Computed values

We ran LDA on Mo$_{2}$Nb$_{2}$CN$_{3}$ [I4/mmm, No. 139] (P = 10 GPa) and found that its density of states within about 0.2 eV of the Fermi level is 0.564 states/eV per atom.
When an atomically thin sheet of Ta$_{2}$SiSe$_{2}$ is calculated with LDA, the density of states within about 0.2 eV of the Fermi level is 0.335 states/eV per atom.
We ran r2SCAN+rVV10 on ZrWMo$_{2}$Si$_{4}$ [Pmm2, No. 25] and found that its density of states within about 0.2 eV of the Fermi level is 0.454 states/eV per atom.
We ran GGA-PBE on CoPtNi [Imm2] and found that its density of states within about 0.2 eV of the Fermi level is 0.916 states/eV per atom, its mean Fermi velocity is 3.358 10⁵ m/s, its spin polarisation near the Fermi level is -61.24 % and its largest spin moment on one atom is 1.923 μB.
When ReSSe [P$\bar{6}$m2, No. 187] (lattice fixed to that of WSSe) is calculated with PBE+D3(BJ), the density of states within about 0.2 eV of the Fermi level is 0.833 states/eV per atom, the spin polarisation near the Fermi level is 15.00 % and the largest spin moment on one atom is 0.364 μB.
When TiTaRu$_{2}$ [Pmma, No. 51] is calculated with r²SCAN, the density of states within about 0.2 eV of the Fermi level is 0.621 states/eV per atom.
When CuGaF$_{4}$ [R$\bar{3}$m, No. 166] is calculated with GGA-PBEsol (remark: doubtful), the density of states within about 0.2 eV of the Fermi level is 0.317 states/eV per atom and the spin polarisation near the Fermi level is -60.68 %.
When NbPt$_{2}$S$_{2}$Te$_{4}$ [P3m1, No. 156] (biaxial ε$_{∥}$ = +1%, (0001) plane) is calculated with r²SCAN, the density of states within about 0.2 eV of the Fermi level is 0.566 states/eV per atom.
We ran r2SCAN+D3(BJ) on AlNbAs$_{2}$Cl$_{2}$ [P2/m, No. 10] (lattice fixed to that of AlNbAs$_{2}$Br$_{2}$) and found that its density of states within about 0.2 eV of the Fermi level is 0.437 states/eV per atom.
When VTaO$_{4}$ [Cmmm, No. 65] (ε_[001] = +1.2%, uniaxial) is calculated with GGA-PBE (remark: doubtful: the average over energy may be far from the value at the Fermi level itself, and can even change the other way), the density of states within about 0.2 eV of the Fermi level is 0.565 states/eV per atom.
When PbPdO$_{2}$ [Imma, No. 74] (ε_[001] = +0.75%, uniaxial) is calculated with GGA-PBE (remark: doubtful), the density of states within about 0.2 eV of the Fermi level is 0.059 states/eV per atom.
When CuO [P42/mmc] (at 6 GPa) is calculated with vdW-DF-cx, the density of states within about 0.2 eV of the Fermi level is 0.568 states/eV per atom and the mean Fermi velocity is 2.911 10⁵ m/s.
When HfZrSi4 [F222] is calculated with LDA, the density of states within about 0.2 eV of the Fermi level is 0.328 states/eV per atom.
We ran r2SCAN+rVV10 on RuCo$_{3}$Si$_{4}$ [R3, No. 146] (biaxial ε$_{∥}$ = -2%, (0001) plane) and found that its density of states within about 0.2 eV of the Fermi level is 0.328 states/eV per atom, its spin polarisation near the Fermi level is -55.04 % and its largest spin moment on one atom is 0.432 μB.
When TaAl$_{2}$ [P6/mmm, No. 191] is calculated with LDA, the density of states within about 0.2 eV of the Fermi level is 0.611 states/eV per atom and the mean Fermi velocity is 4.256 10⁵ m/s.
When SnCd3Se2Te2 [Pm] (on the lattice of SnGe3Se2Te2) is calculated with rVV10, the density of states within about 0.2 eV of the Fermi level is 0.248 states/eV per atom.
We ran AM05 on Ta$_{2}$Sb [P6$_{3}$/mmc, No. 194] and found that its density of states within about 0.2 eV of the Fermi level is 0.767 states/eV per atom.
When AlAs [R$\bar{3}$m, No. 166] (lattice fixed to that of AlSb) is calculated with GGA-PBE, the density of states within about 0.2 eV of the Fermi level is 0.591 states/eV per atom, the mean Fermi velocity is 10.09 10⁵ m/s, the elastic constant C11 is 2.65 GPa, the elastic constant C12 is 24.38 GPa, the elastic constant C13 is 23.83 GPa and the elastic constant C33 is 7.64 GPa.
We ran LAK on PdSn [Pnma, No. 62] and found that its density of states within about 0.2 eV of the Fermi level is 0.218 states/eV per atom.
When NaTlSe$_{2}$ [I$\bar{4}$m2, No. 119] is calculated with GGA-PBEsol, the density of states within about 0.2 eV of the Fermi level is 0.342 states/eV per atom.
We ran GGA-PBE on Mn [Im$\bar{3}$m, No. 229] and found that its density of states within about 0.2 eV of the Fermi level is 2.040 states/eV per atom, its mean Fermi velocity is 2.632 10⁵ m/s, its spin polarisation near the Fermi level is 52.37 % and its largest spin moment on one atom is 0.808 μB. Measurements on Mn (I-43m) find an ordered moment of 1.7 μB (for Mn).
When Ti$_{4}$NbN$_{5}$ [C2/m, No. 12] (biaxial ε$_{∥}$ = +2%, (010) plane) is calculated with GGA-PBEsol, the density of states within about 0.2 eV of the Fermi level is 0.431 states/eV per atom, the energy relative to the unstrained cell is 13.16 meV/atom and the mean in-plane stress, positive in tension is 11.15 GPa.
When hcp Nb [P6$_{3}$/mmc, No. 194] is calculated with GGA-PBEsol, the density of states within about 0.2 eV of the Fermi level is 1.333 states/eV per atom and the mean Fermi velocity is 5.076 10⁵ m/s.
When LaSb$_{2}$ [Cmcm, No. 63] (biaxial ε$_{∥}$ = +1%, (001) plane) is calculated with GGA-PBEsol, the density of states within about 0.2 eV of the Fermi level is 0.502 states/eV per atom, the energy relative to the unstrained cell is 1.186 meV/atom and the mean in-plane stress, positive in tension is 0.806 GPa.
When GaSn [Imm2, No. 44] is calculated with GGA-PBE, the density of states within about 0.2 eV of the Fermi level is 0.495 states/eV per atom.
When W$_{5}$Mo$_{2}$ [C2/m, No. 12] (biaxial ε$_{∥}$ = -0.8%, (010) plane) is calculated with GGA-PBE, the density of states within about 0.2 eV of the Fermi level is 0.512 states/eV per atom, the energy relative to the unstrained cell is 3.208 meV/atom and the mean in-plane stress, positive in tension is -3.868 GPa.
We ran GGA-PBEsol on Fe3NiB2 [Fmm2] (+2% biaxial strain in the (001) plane) and found that its density of states within about 0.2 eV of the Fermi level is 0.786 states/eV per atom, its spin polarisation near the Fermi level is -20.83 % and its largest spin moment on one atom is 1.952 μB.
We ran GGA-PBE on HoOs$_{2}$Pb$_{2}$ [I4/mmm, No. 139] and found that its density of states within about 0.2 eV of the Fermi level is 4.363 states/eV per atom, its spin polarisation near the Fermi level is -80.49 % and its largest spin moment on one atom is 3.462 μB.
When Mn$_{2}$Ir$_{3}$Pt$_{3}$B$_{2}$ [P4mm, No. 99] is calculated with GGA-PBEsol, the density of states within about 0.2 eV of the Fermi level is 0.495 states/eV per atom, the spin polarisation near the Fermi level is 30.52 % and the largest spin moment on one atom is 4.185 μB.
We ran LDA on YScBN$_{3}$ [I4mm, No. 107] and found that its density of states within about 0.2 eV of the Fermi level is 0.051 states/eV per atom.
We ran GGA-PBE on PdAuSn$_{8}$ [C222, No. 21] (+1.6% [010] uniaxial strain, lateral dimensions fixed) and found that its density of states within about 0.2 eV of the Fermi level is 0.394 states/eV per atom.
We ran PW91 on ordered Zr$_{0.5}$Ti$_{0.5}$H [Pmmm, No. 47] (biaxial ε$_{∥}$ = +2%, (010) plane) and found that its density of states within about 0.2 eV of the Fermi level is 0.621 states/eV per atom and its mean Fermi velocity is 2.667 10⁵ m/s.